Computed values

| Crystal | Symmetry | System | observed | Method | Remark | Result |
|---|---|---|---|---|---|---|
| Pd₃TeSSe₄ | P3m1 | (0001)-plane biaxial strain: +1.5%, cell clamped out of plane | - | HSE06+D3(BJ) | - | calculated band gap E_g 0.00 eV |
| Ca₃AsClBr₂ | P4/mmm | - | - | revPBE0 | - | calculated minimum direct band gap 3.346 eV |
| Ba₂MoWO₆ | Fm3̄m | - | - | PBEsol | doubtful | longitudinal wave velocity of the polycrystalline aggregate 6.220 km/s; polycrystalline transverse sound velocity 3.396 km/s; Debye temperature from elastic constants 479.5 K |
| Ge3Se4 | C2/m | +1.6% biaxial strain in the (010) plane, other dimensions held | - | LDA | - | density of states within about 0.2 eV of the Fermi energy 0.386 states/eV per atom |
| La₃Al₁₅Hf₅O₃₇ | Cc | - | - | PBEsol | doubtful: the cell isn't fully relaxed | incompressibility 133 GPa |
| La₄Zn₂In | R3̄m | - | - | PBEsol | - | elastic constant C33 86.96 GPa; elastic constant C44 8.94 GPa; ν (Hill average) 0.417; longitudinal wave velocity of the polycrystalline aggregate 2.730 km/s; polycrystalline transverse sound velocity 1.028 km/s; Debye temperature from elastic constants 114.1 K |
| Fe₈Ag | I4/mmm | ferromagnetically ordered | - | PBEsol | - | ΔE_f 0.18 eV per atom |
| NbSTe | F4̄3m | lattice fixed to that of PtSTe | - | HSE06 | - | calculated band gap E_g 0.00 eV |
| Mn₄Ir₃PtSn₄ | P4̄3m | parallel spin alignment | - | r²SCAN | - | volume per atom 19.5 Å³ per atom |
| C₃H₆N₂S | P2₁/c | under 1 GPa | C3H6N2S (P21/c) at ambient pressure: volume 9.55 Å³/atom (120 K, diffraction) | LDA | - | volume per atom 8.1 Å³ per atom |
| In₅GaAlSb₇ | R3m | - | - | r²SCAN | - | volume per atom 26.9 Å³ per atom |
| Nb₅Ir | Cmmm | - | - | LDA (VWN) | - | density of states within about 0.2 eV of the Fermi energy 0.608 states/eV per atom |
| tetragonal SiS₂ | - | - | a = 5.42, c = 8.718 Å (diffraction); SiS2 (orthorhombic, Ibam): density 2.04 g/cm³ | HSE06 | - | cell length a 5.594 Å; c 8.667 Å; density 2.258 g/cm3; mean nearest-neighbour (NN) spacing 2.136 Å; shortest S–neighbor distance in the first coordination shell 2.136 Å; maximum distance from S to its first-shell neighbors 2.136 Å |
| Ba₂SnTe₃ | C2/c | - | - | r²SCAN | doubtful | electron effective mass m* 0.31 m_e |
| Sc₂GeSe₄ | P1 | P1 configuration, 50% heteroatomic pairs | - | r²SCAN | - | ΔE vs. C2/m order -3.802 meV per atom |
| K₂InH₅ | P4/mmm | - | - | PET-OMat-S (machine-learned potential) | without LO-TO splitting | highest-frequency Γ mode without LO–TO splitting 1324 cm-1 |
| Cd3SbCl3 | Pm-3m | on the lattice of Cd3SbBr3 | - | r²SCAN | - | mean nearest-neighbour (NN) spacing 2.922 Å; average nearest-neighbor distance at the 4-coordinate Cl site 2.922 Å |
| MnRh₂In | P4/mmm | - | - | r²SCAN | - | volume per atom 15.3 Å³ per atom |
| Ti6InGaN2 | P4/mmm | - | - | PBEsol | - | ΔE_f -1.06 eV per atom |
| Co₄PtNi₄ | I4/mmm | - | - | SevenNet-l3i5 (machine-learned potential) | - | volume per atom 11.4 Å³ per atom |
| Ga₂BN₃ | Imm2 | under 10 GPa | - | PBEsol | doubtful | electron effective mass m* 0.40 m_e |
| Fe3Sn | P63/mmc | -0.5% uniaxial strain along [1-100] | unstrained Fe3Sn (P63/mmc): ordered moment 2.27 μB (single crystal, for Fe, 2 K, SQUID saturation magnetisation per Fe) | r²SCAN | - | density of states within about 0.2 eV of the Fermi energy 0.524 states/eV per atom; degree of spin polarisation around E_F -30.14 %; largest atomic spin magnetic moment 2.611 Bohr magnetons |
| kesterite Cu₂ZnSnSe₄ | - | +2.25% (110) biaxial strain | - | PBEsol | - | E_strain 7.735 meV per atom; mean in-plane stress (negative in compression) 2.449 GPa |
| Au₈AgIn₂ | C2/m | - | - | PBEsol | - | density of states within about 0.4 eV of the Fermi energy 0.297 states/eV per atom |
| NbRu₂Al | P4/mmm | (100)-plane biaxial strain: -1.5%, cell clamped out of plane | - | MACE-MPA-0 (machine-learned potential) | - | E_strain 13.54 meV per atom; mean in-plane stress (negative in compression) -10.06 GPa |
| Mn₂Ni₉Sb | P4/mmm | - | - | PBEsol | - | cell length a 3.584 Å; c 10.61 Å; density 9.261 g/cm3; mean nearest-neighbour (NN) spacing 2.478 Å |
| Ca4Zr3O10 | I4/mmm | at 6 GPa | - | PBEsol | - | volume per atom 13.4 Å³ per atom |
| TiPt₄S₄Se₆ | P3m1 | - | - | r²SCAN+D3(BJ) | - | cell length a 3.626 Å; c 26.93 Å; density 7.748 g/cm3; mean nearest-neighbour (NN) spacing 2.464 Å; shortest S–neighbor distance in the first coordination shell 2.403 Å; maximum distance from S to its first-shell neighbors 2.447 Å |
| CuBi₃O₆ | P2/m | - | - | HSE06 | - | calculated band gap E_g 1.44 eV |
| Ag₃CuS₂ | I4₁/a | - | Ag3CuS2 (jalpaite, I41/amd): band gap 1.05 eV (298 K, direct) | PBEsol | - | calculated band gap E_g 0.97 eV |
| Sb₂PTe₃ | Cm | - | - | HSE12 | - | calculated band gap E_g 0.00 eV |
| Hg₂Mg₃S₄Se | R3m | lattice fixed to that of Pb₂Mg₃S₄Se | - | PBEsol | doubtful: the gap is so narrow that the bands may be inverted | electron effective mass m* 0.07 m_e |